1. platinum(II) sulfate (space group Cc, no. 9): HSE06 calculated smallest direct band-gap energy Eg,dir 3.73 eV, calculated band gap with SOC 3.44 eV, calculated SOC-corrected minimum direct gap 3.55 eV
2. AcMn₂PaO₈ (space group I4̄, no. 82): HSE06 calculated smallest direct band-gap energy Eg,dir 2.74 eV, calculated band gap with SOC 2.60 eV
3. MoN₂F₅ (space group Immm, no. 71): HSE06 calculated smallest direct band-gap energy Eg,dir 2.11 eV
4. C16H14O6Zn (space group P21): HSE06 calculated smallest direct band-gap energy Eg,dir 3.51 eV, calculated band gap with SOC 3.50 eV
5. Eu(CH₃ON)₂(HCO₂)₃ (space group C2, no. 5): HSE06 calculated smallest direct band-gap energy Eg,dir 3.16 eV
6. AZTS (space group I4̄2m, no. 121): HSE06 calculated smallest direct band-gap energy Eg,dir 1.35 eV, calculated band gap with SOC 1.33 eV, calculated SOC-corrected minimum direct gap 1.33 eV
7. KLiVCl₆ (space group C2, no. 5): HSE06 calculated smallest direct band-gap energy Eg,dir 2.40 eV
8. Rb₂Pu(BO₃)₂ (space group R3̄m, no. 166): HSE06 calculated smallest direct band-gap energy Eg,dir 2.82 eV
9. Ba4Bi2S (space group C2/m): r2SCAN+rVV10 calculated smallest direct band-gap energy Eg,dir 0.60 eV, calculated band gap with SOC 0.21 eV
10. LiAuS (space group Fddd): HSE06 calculated smallest direct band-gap energy Eg,dir 2.22 eV, calculated band gap with SOC 1.90 eV, calculated SOC-corrected minimum direct gap 1.90 eV
11. YScO₂(O₂) (space group Cm, no. 8): HSE06 calculated smallest direct band-gap energy Eg,dir 5.62 eV, calculated band gap with SOC 5.45 eV
12. SrSc2S4 (space group Pnma): HSE06 calculated smallest direct band-gap energy Eg,dir 2.33 eV, calculated band gap with SOC 2.32 eV
13. Cs₂AgPuCl₆ (space group Fm3̄m, no. 225): HSE06 calculated smallest direct band-gap energy Eg,dir 3.14 eV
14. RhAs₂O₆ (space group C2/m, no. 12): HSE06 calculated smallest direct band-gap energy Eg,dir 2.64 eV
15. Rb₂GeS₃ (space group C2/m, no. 12): HSE06 calculated smallest direct band-gap energy Eg,dir 3.48 eV, calculated band gap with SOC 3.39 eV
16. Zr2TiPt4Sb4 (space group I-42m): HSE06 calculated smallest direct band-gap energy Eg,dir 1.72 eV, calculated band gap with SOC 1.11 eV, calculated SOC-corrected minimum direct gap 1.61 eV
17. AgAs₃S₅ (space group C2/m, no. 12): HSE06 calculated smallest direct band-gap energy Eg,dir 0.87 eV, calculated band gap with SOC 0.85 eV
18. NaCa₂TiCl₈ (space group P2/m, no. 10): HSE06 calculated smallest direct band-gap energy Eg,dir 2.89 eV
19. Sr₂ZnCoO₂S₂ (space group P3m1, no. 156): r²SCAN calculated smallest direct band-gap energy Eg,dir 1.50 eV
20. Li₂YSbS₄ (space group Imma, no. 74): HSE06 calculated smallest direct band-gap energy Eg,dir 2.57 eV, calculated band gap with SOC 2.10 eV, calculated SOC-corrected minimum direct gap 2.56 eV
21. YbBiO₂I (space group P2₁/m, no. 11): r²SCAN calculated smallest direct band-gap energy Eg,dir 0.14 eV, calculated band gap with SOC 0.05 eV
22. Ra₃V₂S₈ (space group R3̄m, no. 166): HSE06 calculated smallest direct band-gap energy Eg,dir 2.43 eV, calculated band gap with SOC 2.25 eV, calculated SOC-corrected minimum direct gap 2.43 eV
23. KCeP₄O₁₂ (space group P2₁/c, no. 14): r2SCAN+U calculated smallest direct band-gap energy Eg,dir 2.03 eV
24. AgBr₂Cl₅ (space group P1, no. 1): HSE06 calculated smallest direct band-gap energy Eg,dir 2.70 eV, calculated band gap with SOC 2.51 eV
25. FrFe₂Se₃ (space group Cmcm, no. 63): HSE06 calculated smallest direct band-gap energy Eg,dir 2.29 eV, calculated band gap with SOC 2.16 eV
26. Nb₂FeRuSb₂ (space group Pm, no. 6): HSE06 calculated smallest direct band-gap energy Eg,dir 1.02 eV, calculated band gap with SOC 1.02 eV, calculated SOC-corrected minimum direct gap 1.02 eV
27. Na2Al2Sb3 (space group P21/c): HSE06 calculated smallest direct band-gap energy Eg,dir 1.29 eV, calculated band gap with SOC 1.07 eV, calculated SOC-corrected minimum direct gap 1.21 eV
28. C16H8I2N2O2 (space group P21/c): HSE06 calculated smallest direct band-gap energy Eg,dir 1.68 eV, calculated band gap with SOC 1.53 eV, calculated SOC-corrected minimum direct gap 1.68 eV; vs measured: C16H8I2N2O2 (P21/c): optical gap 1.68 eV (film, 20 nm, UV-vis absorption)
29. K₃Sb₂Cl₉ (space group P3̄m1, no. 164): r2SCAN+rVV10 calculated smallest direct band-gap energy Eg,dir 2.44 eV, calculated band gap with SOC 2.07 eV
30. K3Na2AuP2 (space group P63/mmc): HSE06 calculated smallest direct band-gap energy Eg,dir 1.25 eV, calculated band gap with SOC 1.20 eV, calculated SOC-corrected minimum direct gap 1.20 eV
31. Na₂RhF₆ (space group P4₂/mnm, no. 136): r²SCAN calculated smallest direct band-gap energy Eg,dir 0.55 eV
32. Cs₂K₂CdSb₂ (space group R3̄m, no. 166): r2SCAN+rVV10 calculated smallest direct band-gap energy Eg,dir 1.13 eV, calculated band gap with SOC 0.97 eV